Compound; Symmetry; Case; Theory; Remark; Result; measured
orthorhombic CaTiO3; -; uniaxially strained by -0.5% along [001]; r²SCAN0; -; calculated smallest direct gap 4.978 eV; unstrained CaTiO3 (orthorhombic perovskite, Pnma): smallest direct gap 3.5 eV (Gamma-Gamma, approximate)
tetragonal PbTiO3; P4mm; -0.5% biaxial strain in the (110) plane; PBE; -; calculated band gap 1.56 eV; -
SnGe2Te3; P-3m1; +1% biaxial strain in the (0001) plane; PBEsol; doubtful: the gap is so narrow that the bands may be crossed or inverted; calculated band gap 0.10 eV; -
rhombohedral InBPAs; R3m; -; LDA; without LO-TO splitting; highest zone-center phonon frequency 729 cm-1; -
YSc4GaN6; Cmmm; +0.8% biaxial strain in the (010) plane; r2SCAN; -; "longest distance from Ga to its first shell of neighbours 2.299 Å; strain normal to the (010) plane -0.517 %"; -
orthorhombic LaNbO4; Pmn21; -; PBEsol; -; volume 15.3 Å³/atom; LaNbO4 (C2/c): volume 13.95 Å³/atom (diffraction)
monoclinic ordered Sn0.5Ge1.5SiN4; Pm; under biaxial strain of +1% in the (001) plane; LDA; -; "longest distance from Si to its first shell of neighbours 1.824 Å; strain normal to the (001) plane -0.646 %"; -
monoclinic BaGa2Al2; C2/m; -; SevenNet-l3i5 (machine-learned potential); -; "shear modulus (Hill average) 15.10 GPa; Young's modulus (Hill average) 40.98 GPa"; -
matlockite-type BaFI; P4/nmm; -; r2SCAN; -; mean electron effective mass 0.48 m_e; -
InAuP2; R3m; -; PET-OMAD-S (machine-learned potential); -; lowest optical phonon at the zone centre (negative if imaginary) 39.41 cm⁻¹; -
CoBr2; -; sheet; MS2; -; net magnetic moment 1.00 μB/atom; -
tetragonal Sr2VO3F; P4/nmm; -; PBE+U; -; formation energy -3.16 eV/atom; -
rhombohedral ordered Sn0.2Ge0.8; R3m; under biaxial strain of +2.4% in the (010) plane; MACE-MPA-0 (machine-learned potential); -; "energy relative to the unstrained cell 10.03 meV/atom; mean in-plane stress, positive in tension 2.515 GPa"; -
InAlN2; P3m1; -; PET-OMat-S (machine-learned potential); -; bulk modulus 148 GPa; -
rhombohedral ordered MnS0.5Se0.5; R-3m; nonmagnetic calculation; r2SCAN; -; density of states within about 0.4 eV of the Fermi level 0.942 states/eV per atom; -
tetragonal CdF2; P42/mnm; -; revPBE; -; volume 16.6 Å³/atom; CdF2 (Fm-3m): volume 13.03 Å³/atom (diffraction)